Calculated properties

aluminum nitride, pressure: 3 GPa by DFT-PBEsol => m_h* (harmonic average over directions) 0.658 m_0, G_H 119.5 GPa, polycrystalline Young's modulus (Hill) 302.2 GPa, C11 392.3 GPa, C12 149.7 GPa [measured: AlN (P63mc) at ambient pressure: shear modulus 130 GPa (polycrystal, ultrasonic), Young's modulus 320 GPa (ceramic, 170 W/m/K grade substrate); AlN (wurtzite, P63mc) at ambient pressure: C11 410 GPa (300 K), C12 148.4 GPa]
carbon (Fd-3m, no. 227), +1.6% strain applied along the [001] axis by DFT-PBE => m_h* (harmonic average over directions) 0.342 m_0 [measured: unstrained C (diamond, Fd-3m): hole mass 0.75 m_e (298 K)]